First-principles data

- orthorhombic zinc germanium nitride: revPBE effective mass of electrons 0.18 m_0
- In₃PSb₂ (I4/mmm), 2 GPa: r2SCAN meta-GGA D(E) averaged from about 0.2 eV below to about 0.2 eV above E_F 0.527 states/eV per atom
- HfVC (P3m1): MACE-MPA-0 (machine-learned potential) (remark: without LO-TO splitting) highest Γ-point phonon frequency 472 cm⁻¹
- Sn₂GeSi₃N₈ (Pm), +1.5% shear, axes [010] and [100]: DFT (PBE) theoretical E_g^dir 1.859 eV
- LiHgB₂C₂ (P3̄m1), 4 GPa: r2SCAN+D3(BJ)-ATM volume 10 Å3/atom
- RbZn₄As₃ (P4/mmm), -1.5% biaxial strain parallel to (001): PBE0 theoretical band gap E_g 1.5 eV [measured: unstrained RbZn4As3 (P4/mmm): band gap = 0.58 eV (polycrystal, Arrhenius fit of intrinsic resistivity above 595 K)]
- ordered AlSb₀.₂₅As₀.₇₅ (P4̄3m), (001) biaxial strain, ε_∥ = +1.5%, ε_⊥ = 0: r2SCAN meta-GGA (remark: without LO-TO splitting) highest Γ-point phonon frequency 383 cm⁻¹
- Zr₃BC₂ (I4/mmm), 16 GPa: DFT (PBE) unit-cell edge length a 3.296 Å, unit-cell parameter c 13.96 Å, calculated density 6.757 g/cc, mean nearest-neighbour (NN) spacing 2.291 Å, average Zr-site bond length (6 nearest neighbors) 2.329 Å
- NbZrMo2Si8 (Amm2): MACE-MPA-0 (machine-learned potential) (remark: doubtful: it relaxed to a cell whose proportions differ from the given one's by over 8%; without LO-TO splitting) highest Γ-point phonon frequency 401 cm⁻¹
- Hf₂N₂S (P6₃/mmc), -4.5% biaxial strain parallel to (0001): DFT (PBEsol) effective mass of electrons 0.38 m_0
- CsGeClI₂ (Pmm2): optB88-vdW hole effective mass (harmonic mean over directions) 0.107 m_0
- alumina (R3m), +1.5% biaxial strain parallel to (0001): DFT (PBEsol) (remark: without LO-TO splitting) highest Γ-point phonon frequency 780 cm⁻¹ [measured: unstrained Al2O3 (corundum, R-3c): highest zone-centre phonon = 751 cm⁻¹ (ceramic, Raman backscattering)]
- WAlN₂ (P3m1): DFT (PBE) θ_D from elastic constants 510.0 K
- ordered Ta₀.₅Nb₀.₅Al₃ (C2/m): r2SCAN meta-GGA shortest bond length from Ta to its first coordination sphere 2.712 Å, longest Ta–X distance (X = first-shell neighbor) 2.866 Å
- K₂As₂SnS₆ (P3̄), fixed Tl₂As₂SnS₆ cell: DFT (PBE) (remark: without LO-TO splitting) highest Γ-point phonon frequency 384 cm⁻¹
- Li4SnSiP4 (Amm2), at 6 GPa: SCAN D(E) averaged from about 0.2 eV below to about 0.2 eV above E_F 0.170 states/eV per atom
- polar orthorhombic hafnium oxide (Pca2₁), +1.6% biaxial strain parallel to (010): DFT (PBEsol) hole effective mass (harmonic mean over directions) 2.239 m_0, E_strain 6.731 meV atom⁻¹, avg. in-plane stress (+ = tension) 6.299 GPa
- Ta₂Ir (I4/mcm): DFT (PBEsol) D(E) averaged from about 0.2 eV below to about 0.2 eV above E_F 0.855 states/eV per atom
- In₅Sn (C2/m), +1.5% biaxial strain parallel to (010): PET-OMat-S (machine-learned potential) E_strain 2.217 meV atom⁻¹, avg. in-plane stress (+ = tension) 0.792 GPa
- NbMo (Cmmm), -1.5% biaxial strain parallel to (100): r2SCAN meta-GGA volume 16 Å3/atom
- Ti₃C₂Ge (P6₃/mmc): LAK theoretical band gap E_g 0.0 eV [measured: band gap = 0 eV (MAX phase, a metal, no gap)]
- vanadyl molybdate, atomically thin sheet, -2% in-plane uniaxial strain perpendicular to the shortest lattice vector: HSE03 maximum atom-resolved spin moment 0.643 μB
- Ti2Nb4C3 (P-3m1): DFT (PBE) ΔH_f -0.6 eV/atom
- Na₂HgO₂ (I4/mmm), +0.8% biaxial strain parallel to (001): WC theoretical band gap E_g 1.7 eV